{"formula": "Cu2RuO6", "sg": "P-1", "xc": "DFT-r2SCAN", "mean atomic volume [Å³ per atom]": 11.4}
{"formula": "Ga2Zn2MnP4", "sg": "Cm", "xc": "r2SCAN+rVV10", "mean atomic volume [Å³ per atom]": 19.1}
{"formula": "Fe5Si3", "sg": "I4/mcm", "xc": "DFT-r2SCAN", "mean atomic volume [Å³ per atom]": 11.3, "observed": "Fe5Si3 (P63/mcm): volume = 11.58 Å³/atom (diffraction)"}
{"formula": "MnFe3In3GaO12", "sg": "C2/c", "xc": "r2SCAN+U", "mean atomic volume [Å³ per atom]": 11.4}
{"formula": "NaSbF6", "sg": "Fm-3m", "xc": "DFT-r2SCAN", "mean atomic volume [Å³ per atom]": 18.0, "observed": "volume = 17.13 Å³/atom (diffraction)"}
{"formula": "CuLuO3", "sg": "P-1", "xc": "r2SCAN+U", "mean atomic volume [Å³ per atom]": 11.8}
{"formula": "Ag9Zr2As5", "sg": "P2_1/m", "case": "spin-restricted", "xc": "r2SCAN+rVV10", "mean atomic volume [Å³ per atom]": 18.1}
{"formula": "ThCr2Si2-type Ru2BaAs2", "sg": "I4/mmm", "xc": "DFT-r2SCAN", "mean atomic volume [Å³ per atom]": 21.5}